Simulation summary

According to mBEEF, B2 indium(II) telluride has a density of states within about 0.2 eV of the Fermi level of 0.620 states/eV per atom and a mean Fermi velocity of 7.545 10⁵ m/s.
At the r²SCAN level, TiVN₂ (No. 166) (-1.5% biaxial strain in the (0001) plane) shows a volume of 9 Å³/atom.
At the HSE level, BeCd₂Se₂Te (No. 156) (on the lattice of BeZn2Se2Te) shows a calculated band gap of 2.4 eV.
According to GGA-PBEsol, Sr₂IrRhZn₄ (No. 38) has a formation energy of -0.3 eV/atom.
According to GGA-PBEsol, TiIrCuIn (No. 216) has a volume of 15 Å³/atom.
At the HSE level, Ba2Mg4CoPt (Amm2) (Amm2 order with 44% unlike pairs) shows a calculated band gap of 0.0 eV.
At the PET-OMAD-S (machine-learned potential) level, β-elemental tin (No. 141) (+2.25% shear strain between [110] and [001]) shows an energy relative to the unstrained cell of 0.651 meV/atom and a shear stress of 0.365 GPa.
According to OFR2, Ge4STe3 (R3m) (-0.5% biaxial strain in the (0001) plane) has a volume of 25 Å³/atom.
According to MACE-MPA-0 (machine-learned potential), Mn₅Co₃PtNi (No. 99) (remark: without LO-TO splitting) has a highest zone-center phonon frequency of 269 cm-1.
At the r²SCAN level, Hf₆Ga₂Si (No. 123) shows a density of 10.77 g/cm³, a mean distance to the nearest neighbour of 2.696 Å, a lattice constant a of 4.760 Å, a lattice constant c of 8.430 Å and a mean distance from the Si site to its 6 nearest neighbours of 2.410 Å.
According to PET-OMAD-S (machine-learned potential), SrAgAl3Ga3 (P4mm) (-1.5% biaxial strain in the (100) plane) has an energy relative to the unstrained cell of 3.207 meV/atom and a mean in-plane stress, positive in tension of -1.756 GPa.
At the r²SCAN level, In₃Al₃P₂As₄ (No. 156) (+1.5% biaxial strain in the (0001) plane, other dimensions held) shows a calculated band gap of 0.9 eV.
At the r²SCAN level, Sr2PdO3 (Immm) shows a formation energy of -2.3 eV/atom.
According to GGA-PBEsol, Ca₂SnN₂ (No. 12) has a mean distance from the Sn site to its 3 nearest neighbours of 2.213 Å.
Measurements on unstrained SrCuSF (P4/nmm) find a band gap of 3.1 eV. At the HSE level, SrCuSF (No. 129) (-3.6% uniaxial strain along [001]) shows a calculated smallest direct gap of 2.938 eV, a median energy of the optical transitions of 7.742 eV, an energy relative to the unstrained cell of 5.019 meV/atom and a uniaxial stress, positive in tension of -2.319 GPa.
According to MS1, NbV₂Si (No. 40) (remark: doubtful: it includes the strain energy of another functional's geometry) has a formation energy of -0.3 eV/atom.